Simulation summary

PBE+D3(BJ) run on Pt₂TeSe₃ (space group #10), -1% biaxial strain in the (001) plane (remark: doubtful: it relaxed to a cell whose proportions differ from the given one's by over 8%) finished: atomic volume = 20.8 Å³ per atom
MACE-MPA-0 (machine-learned potential) run on PbCO₃ (space group #160) finished: atomic volume = 14.1 Å³ per atom [experiment: PbCO3 (Pnma): volume 13.54 Å³/atom (diffraction)]
PBE run on TiCoIrAl (space group Pmmm), -2% biaxial strain in the (010) plane finished: atomic volume = 13.3 Å³ per atom
PBE run on Pb7S4Se3 (space group R3m) finished: formation energy = -0.63 eV/atom
LDA run on alpha-Sn (space group Fd-3m), at 0.5 GPa finished: atomic volume = 34.0 Å³ per atom [experiment: Sn (Fd-3m) at ambient pressure: volume 34.19 Å³/atom (diffraction)]
LDA run on SnCd₃Se₂Te₂ (space group #99), +3% biaxial strain in the (001) plane, other dimensions held finished: density of states N(E) averaged over approximately E_F ± 0.2 eV = 0.251 states/eV per atom, E(ε) − E(0) = 19.22 meV/atom, ⟨σ_∥⟩ (tension positive) = 3.802 GPa
PBE run on Ru, -3% biaxial strain in the (10-10) plane finished: unit cell dimension c = 4.166 Å, D_calc = 12.70 g cm⁻³, average nearest-neighbour interatomic distance = 2.601 Å, shortest Ru–neighbor distance in the first coordination shell = 2.601 Å, first-shell Ru bond distance (max.) = 2.743 Å, strain perpendicular to the (101̄0) plane = 2.120 % [experiment: unstrained Ru (hcp, P63/mmc): a = 2.706, c = 4.282 Å, density 12.4 g/cm³ (293 K)]
PBEsol run on MoAl₅ (space group #182), +1% uniaxial strain along [0001] finished: density of states N(E) averaged over approximately E_F ± 0.4 eV = 0.201 states/eV per atom, E(ε) − E(0) = 1.234 meV/atom, σ_uniaxial (tensile > 0) = 2.549 GPa
PBEsol run on KSrCO₃F (space group #187) (remark: without LO-TO splitting) finished: ω_max(Γ) = 1430 cm-1
PBEsol run on In2GaAlAs4 (space group Cm) finished: ⟨d⟩ from the As site to its 4 NNs = 2.549 Å
r2SCAN run on W₄N₃ (space group #139) finished: density of states N(E) averaged over approximately E_F ± 0.2 eV = 0.675 states/eV per atom
SevenNet-l3i5 (machine-learned potential) run on LaYAl2O6 (space group P4/mmm) finished: bulk modulus B_0 = 198 GPa
PBEsol run on TiMn₂ (space group #194), +2% biaxial strain in the (0001) plane, other dimensions held finished: average nearest-neighbour interatomic distance = 2.469 Å, shortest Ti–neighbor distance in the first coordination shell = 2.755 Å, first-shell Ti bond distance (max.) = 2.916 Å
rVV10 run on Hf₃ZrS₈ (space group #164), on the lattice of Hf3TiS8 (remark: without LO-TO splitting) finished: ω_max(Γ) = 347 cm-1
PBE run on WN₂ (space group #194), -2.4% uniaxial strain along [0001] (remark: without LO-TO splitting) finished: ω_max(Γ) = 1180 cm-1
PBEsol run on B₂NAs (space group #115), +0.5% biaxial strain in the (110) plane finished: atomic volume = 9.5 Å³ per atom